DFT results

Measurements on ZnMnTe2 (alloy, F-43m) find an optical gap of 2.0 eV (UV-vis-NIR absorption edge). Within hybrid DFT (HSE06), ZnMnTe₂ (#115) is found to have a theoretical direct band gap of 2.60 eV and a theoretical Eg (with SOC) of 2.40 eV.
Within DFT (r2SCAN), YAu₄In₃ (#166) is found to have a CIE L* of 85, a redness (a*) of 1, a b* value of -1 and a C* value in CIELAB color space of 1.
Within DFT (r2SCAN), Rh₄Pt₅Cu (#123) is found to have a Pt-projected spin moment magnitude from a calculation with spin-orbit coupling of 0.14 Bohr magnetons and a total spin moment M_spin with spin–orbit coupling (SOC) of 1.15 μB per formula unit.
Within DFT (r2SCAN), YAgAuZn (F-43m) is found to have a zinc 3d occupation number per atom of 10 and a barycentre of the filled part of the Zn 3d band referenced to the Fermi energy of -7.52 eV.
Within r2SCAN+rVV10, RbKCa2Sb2 (P4mm) is found to have a mh (∥ ab) of 2.1 mₑ and a hole mass parallel to the c-axis of 19 mₑ.
Y₂PtAl₆Ge₄ (#166) was studied in DFT (r2SCAN), where its nearest-neighbour bond length d(Al–Ge) equals 2.51 Å, its nearest-neighbour bond length d(Pt–Al) equals 2.51 Å and its nearest-neighbour bond length d(Y–Ge) equals 2.95 Å.
Cs₂CeFe₂O₆ (#166) was studied in hybrid DFT (HSE06), where its theoretical direct band gap equals 2.71 eV.
Sc₃PdGaAl₂Ge₂ (#38) was studied in DFT (r2SCAN), where its Im ε_inter at ħω = 0.5 eV equals 43, its Im ε_inter at ħω = 0.75 eV equals 15, its Im ε_inter at ħω = 1 eV equals 24, its Im ε_inter at ħω = 1.25 eV equals 24, its Im ε_inter at ħω = 1.5 eV equals 23 and its Im ε_inter at ħω = 2 eV equals 22.
Ti₅Al₂C₃ MAX phase was studied in DFT (r2SCAN), where its Vzz(Al) equals -4.44 ×10²¹ V/m², its Al-site field-gradient asymmetry parameter equals 0.00, its Al quadrupolar coupling magnitude equals 15.7 MHz and its highest Al NQR frequency equals 4.72 MHz.
Within DFT (r2SCAN), SrMg₂MnH₈ (#164) is found to have an average manganese spin moment with its induced spin polarisation included of 1 Bohr magnetons.
La₂Be₂GeO₇ (#113) was studied in r2SCAN with spin–orbit coupling, where its energy separation of the spin-split valence bands equals 0.00 meV and its conduction-band spin splitting equals 0.00 meV.
La2TiRh3P4 (P-4m2) was studied in DFT (r2SCAN), where its second-order elastic constant C11 equals 245 GPa, its second-order elastic constant C12 equals 95.2 GPa, its second-order elastic constant C13 equals 94.7 GPa, its second-order elastic constant C33 equals 215 GPa, its second-order elastic constant C44 equals 69.1 GPa and its second-order elastic constant C66 equals 47.0 GPa.
Within DFT (r2SCAN), Pt4Cu3B3 (I-43d) is found to have a nearest-neighbour bond length d(Pt–B) of 2.15 Å and a nearest-neighbour bond length d(Cu–B) of 2.38 Å.
Within r2SCAN+rVV10, KTl₂TaCl₈ (#2) is found to have a nearest-neighbour bond length d(Ta–Cl) of 2.33 Å, a nearest-neighbour bond length d(Tl–Cl) of 2.84 Å and a nearest-neighbour bond length d(K–Cl) of 3.00 Å.
Zr4RuBi2 (I4/mcm) was studied in DFT (r2SCAN), where its magnetic moment at the Zr site equals 0.12 Bohr magnetons and its magnetic moment at the Ru site equals 0.09 Bohr magnetons.
Within r2SCAN+U, Mg₃₀ZnFeO₃₂ (#123) is found to have a mass density of 3.79 g/cm^3.
C₁₅H₁₄BrNO (#1) was studied in r2SCAN+rVV10, where its convex hull distance ΔE_hull equals 235 meV atom⁻¹, its cohesive energy of the solid equals 4.98 eV atom⁻¹ and its mass density equals 1.62 g/cm^3.
Hf₄InAl (#12) was studied in DFT (r2SCAN), where its V/N equals 21 A^3/atom.
LiTb₅Sn₃ (#193) was studied in DFT (r2SCAN), where its worst-axis resistivity scaling figure of merit ρ0 × λ equals 56.2 ×10⁻¹⁶ Ω m² and its current spin polarisation P equals 43 %.
Within DFT (r2SCAN), SrCrN₂ (#14) is found to have a c-axis electron effective mass of 0.61 mₑ, an electron effective mass perpendicular to the bc plane of 5.7 mₑ and an electron mass parallel to the b-axis of 7.0 mₑ.
Within r2SCAN+rVV10, C₁₆H₂₈Cl₂Pt (#2) is found to have a cohesive energy including spin-orbit coupling of 4.35 eV atom⁻¹.
TaAu₃ (#123) was studied in DFT (r2SCAN), where its Im ε_inter at ħω = 3 eV equals 13 and its Im ε_inter at ħω = 5 eV equals 8.1.
Within DFT (r2SCAN), Y2Au4Zn5 (Fmmm) is found to have a reflectance (λ = 450 nm) of 52 %, a reflectance (λ = 550 nm) of 61 %, a reflectance (λ = 633 nm) of 65 % and a reflectance (λ = 650 nm) of 66 %.
Within r2SCAN+rVV10, C₁₄H₂₄Cu₂O₁₈ (#2) is found to have a nearest-neighbour bond length d(H–O) of 0.97 Å, a nearest-neighbour bond length d(H–C) of 1.08 Å, a nearest-neighbour bond length d(C–O) of 1.25 Å, a nearest-neighbour C–C distance of 1.38 Å and a nearest-neighbour bond length d(Cu–O) of 1.94 Å.
Within DFT (r2SCAN), Mg₄Pt₂InGe (#187) is found to have a real part of the dielectric function at 633 nm of -4.3 and an imaginary part of the dielectric constant at a wavelength of 633 nm of 21.
Ta₄InSiC₂ (#187) was studied in DFT (r2SCAN), where its silicon 3p occupation number per atom equals 2.9, its barycentre of the filled part of the Si 3p band referenced to the Fermi energy equals -3.63 eV, its carbon 2p occupation number per atom equals 3.3 and its barycentre of the filled part of the C 2p band referenced to the Fermi energy equals -5.24 eV.
Within DFT (r2SCAN), Sr4HfTi3O12 (Cmmm) is found to have a hafnium 5d occupation number per atom of 1.8, a centre of gravity of the occupied Hf 5d states with respect to the top of the valence band of -3.45 eV, a titanium 3d occupation number per atom of 2.0, a centre of gravity of the occupied Ti 3d states with respect to the top of the valence band of -3.27 eV, an oxygen 2p occupation number per atom of 5.1 and a centre of gravity of the occupied O 2p states with respect to the top of the valence band of -2.21 eV.
Within DFT (r2SCAN), Sc₄Ta₂Ge₃C₃ (#15) is found to have a worst-axis resistivity scaling figure of merit ρ0 × λ of 62.7 ×10⁻¹⁶ Ω m².
Fe2RuSi (Pmmm) was studied in DFT (r2SCAN), where its Im ε_inter at ħω = 3 eV equals 17 and its Im ε_inter at ħω = 5 eV equals 7.9.
Li₂NiCoF₆ (#146) was studied in r2SCAN+U, where its Co quadrupolar coupling magnitude equals 94.6 MHz and its highest Co NQR frequency equals 20.3 MHz.
As measured, FeAl2O4 (hercynite, Fd-3m) has a density of 4.32 g/cm³. FeAl₂O₄ (#74) was studied in r2SCAN+U, where its convex hull distance ΔE_hull equals 73 meV atom⁻¹ and its mass density equals 4.29 g/cm^3.
Within r2SCAN+rVV10, Cs2MnSnS4 (Fddd) is found to have an average manganese spin moment with its induced spin polarisation included of 5 Bohr magnetons.